SevenNet-0 (machine-learned potential) run on trigonal NiPdSi (#156) finished: bulk modulus K = 134 GPa
SevenNet-l3i5 (machine-learned potential) run on neighborite (sodium magnesium trifluoride) finished: formation energy from the elements = -3.3 eV/atom; vs experimental value: formation enthalpy -1702 kJ/mol (powder, 298 K, precipitation calorimetry)
MACE-MPA-0 (machine-learned potential) run on rhombohedral ordered ScGa0.5Al0.5O3 (#146), neutral point defect Va_{O} (site 2 of 2), 40-atom supercell, elemental reference states finished: E_f = 5.8 eV
DFT (LDA) run on alpha-molybdenum(IV) telluride, two-dimensional (2D) nanosheet, N = 3 layers finished: cleaving energy = 0.2 J/m2